Simulation summary

cubic CsPbF$_{3}$ (Pm$\bar{3}$m, #221), (001)-plane biaxial strain: +2%; GGA-PBE; density 5.450 g/cm³; mean distance to the closest neighbouring atom 2.665 Å; shortest F–X distance (X in the first shell) 2.426 Å; longest F bond length in the first coordination shell 2.497 Å; strain perpendicular to the (001) plane -0.890 % [experimental value: unstrained CsPbF3 (Pm-3m): density = 6 g/cm³]
CdS (P63/mmc); LDA; volume per atom 19.6 Å3/atom [experimental value: CdS (F-43m): volume = 24.81 Å³/atom (diffraction)]
ordered SnTe$_{0.5}$S$_{0.5}$ (P4/mmm, #123), in the Pb$_{2}$TeS lattice; GGA-PBEsol; Hill shear modulus 25.91 GPa; E$_{Hill}$ 62.96 GPa; C11 71.77 GPa; C12 34.98 GPa; C13 4.11 GPa; C33 101.5 GPa
LaCoO3 (R-3c); RPBE; magnetization M 0.26 μB per atom [experimental value: LaCoO3 (perovskite, pseudocubic): saturation moment per atom = 0.7 μB (10 K, per Co, at 25 kOe in plane; epitaxial film, tensile-strained on SrTiO3/Si(100), SQUID magnetometry)]
GaIn3O6 (R3); GGA-PBE; ΔH$_{f}$ -1.60 eV atom⁻¹
ReWS$_{2}$Se$_{2}$ (P3m1, #156), at p = 1.5 GPa; PBE+D3(BJ); unit-cell edge length a 3.170 Å; unit-cell edge length c 12.30 Å; density 9.182 g/cm³; mean distance to the closest neighbouring atom 2.438 Å; shortest W–X distance (X in the first shell) 2.401 Å; longest W bond length in the first coordination shell 2.526 Å
ordered Mo$_{0.25}$W$_{0.75}$ (Fm$\bar{3}$m, #225), (001)-plane biaxial strain: -2%; GGA-PBEsol; volume per atom 15.2 Å3/atom
AgCuAuSn (F$\bar{4}$3m, #216); LDA (VWN) (remark: doubtful); near-Fermi-level density of states (DOS, window half-width ≈ 0.2 eV) 0.228 states/eV per atom
HgZnS2 (P3m1), +1% biaxial strain in the (10-10) plane; HSE06@PBE; theoretical energy gap 1.37 eV
ordered In$_{0.875}$Ga$_{0.125}$Te$_{0.125}$Se$_{0.875}$ (P3m1, #156), strained +1.8% in shear between [11$\bar{2}$0] and [0001]; PBE+D3(BJ); strain energy 0.305 meV atom⁻¹; shear stress 0.185 GPa
InBPAs (Pm, #6); MACE-MPA-0 (machine-learned potential); lowest optical phonon frequency at Γ (imaginary shown as negative) 52.04 cm-1
MgGe2O3 (P4mm); rev-vdW-DF2; electron effective mass 0.52 m₀
Ni$_{2}$CuSn (R3m, #160), (0001)-plane biaxial strain: -1%; GGA-PBE; near-Fermi-level density of states (DOS, window half-width ≈ 0.2 eV) 0.468 states/eV per atom
demicheleite-(Br) (BiSBr) (Pnma), +2.25% uniaxial strain along [010], other dimensions held; PET-OMat-S+D3(BJ) (machine-learned potential); strain energy 2.466 meV atom⁻¹; axial stress under uniaxial loading (tensile positive) 1.287 GPa
YGaAl$_{2}$N$_{4}$ (C2/m, #12), uniaxial [100] strain of +1%, laterally clamped; r²SCAN; electron effective mass 0.48 m₀
In$_{3}$Ga$_{2}$AlP$_{6}$ (Cm, #8), (001)-plane biaxial strain: +0.75%; HSE06@PBE; theoretical min. direct gap 1.909 eV